Computed values

Calculations on RbKLi2Se2 in P4mm (-3% biaxial strain in the (110) plane) with MACE-MPA-0 (machine-learned potential) yield a volume of 24.8 Å3/atom.
Calculations on PtAuIn2 in P-3m1, No. 164 with rSCAN yield an enthalpy of formation of -0.45 eV per atom.
Calculations on Ba2ZnO3 in Immm, No. 71 with DFT-r2SCAN (remark: without LO-TO splitting) yield a highest phonon wavenumber at q = 0 (without LO–TO splitting) of 458 1/cm.
With DFT-HSE06, we obtain for CaHfPt2 in P4/mmm an enthalpy of formation of -1.10 eV per atom.
Calculations on Ca2ScRuO6 in Fm-3m with HSEsol (remark: not the ground state) yield an elastic tensor component C11 of 379.9 GPa, an elastic tensor component C12 of 88.01 GPa, an elastic tensor component C44 of -9.11 GPa and a maximum atom-resolved spin moment of 1.794 Bohr magnetons.
Calculations on CaLaPd2As2 in P-3m1, No. 164 with PET-OMat-S (machine-learned potential) yield a volume of 22.3 Å3/atom.
When unstrained Ca2SnO4 (Pbam) is measured, the volume is 13.02 Å³/atom (diffraction). Calculations on Ca2SnO4 in Pbam (+1.5% biaxial strain in the (001) plane) with DFT-r2SCAN yield a volume of 13.3 Å3/atom.
With rev-vdW-DF2, we obtain for SrZnSi3 in I4mm a near-Fermi-level density of states (DOS, window half-width ≈ 0.2 eV) of 0.299 states/eV per atom.
With DFT-r2SCAN, we obtain for YScAl2N4 in R3m, No. 160 (under biaxial strain of -2.4% in the (10-10) plane) an a of 3.132 Å, a lattice constant c of 29.71 Å, a crystal density of 4.920 g/cm^3, an avg. NN distance r_NN of 2.123 Å, a minimum distance from Al to its nearest neighbors of 2.056 Å and a longest Al bond length in the first coordination shell of 2.194 Å.
With DFT (LDA), we obtain for RbMgBiBr6 in P312, No. 149 (remark: doubtful: it relaxed to a cell whose proportions differ from the given one's by over 8%) a Debye characteristic temperature from elastic data of 115.4 K.
With DFT-r2SCAN, we obtain for Mg2Cd3HgS6 in P3m1 an enthalpy of formation of -1.00 eV per atom.
Calculations on MgZn3Se4 in P3m1, No. 156 with DFT-HSE06 yield a computed smallest direct gap of 2.590 eV.
In the lab, AlSb (F-43m) shows a band gap of 1.58 eV (indirect). With mBJ, we obtain for AlSb in F-43m, No. 216 a computed VBM–CBM gap of 1.77 eV.
Calculations on Ru5Al in P-62m, No. 189 (at the lattice parameters of Cu5Al) with rev-vdW-DF2 yield a computed VBM–CBM gap of 0.00 eV.
With DFT-PBEsol, we obtain for WAl in Pm-3m, No. 221 an enthalpy of formation of 0.34 eV per atom.
With DFT-HSE06, we obtain for Nb in Fddd, No. 70 (remark: without LO-TO splitting) a highest phonon wavenumber at q = 0 (without LO–TO splitting) of 224 1/cm.
With SOGGA, we obtain for GaAlP2 in R-3m, No. 166 (under biaxial strain of +3% in the (0001) plane) (remark: without LO-TO splitting) a highest phonon wavenumber at q = 0 (without LO–TO splitting) of 453 1/cm.
Calculations on Sc2S2Se in R-3m, No. 166 with SG4 yield an average electron effective mass of 0.81 m_0.
With MS1, we obtain for CaLaIrCu in Amm2, No. 38 a near-Fermi-level density of states (DOS, window half-width ≈ 0.2 eV) of 0.563 states/eV per atom and an average band velocity magnitude at E_F of 3.972 10⁵ m/s.
With DFT-PBEsol, we obtain for Na2GeCl4 in Cmmm an enthalpy of formation of -1.42 eV per atom.
With DFT-PBEsol, we obtain for YZnPO in P4/nmm (remark: without LO-TO splitting) a highest phonon wavenumber at q = 0 (without LO–TO splitting) of 524 1/cm.
Calculations on Y6WO12 in R-3, No. 148 (under uniaxial strain of +2.4% in the [0001] direction) with revTPSS yield a computed VBM–CBM gap of 3.37 eV.
Experimentally, TaN (P-62m) has a volume of 11.34 Å³/atom (diffraction). Calculations on ε-TaN in P-62m, No. 189 with HISS yield a volume of 11.2 Å3/atom.
Calculations on Zn6SSe4Te in P3m1 with Stillinger-Weber (force field) yield a volume of 23.4 Å3/atom.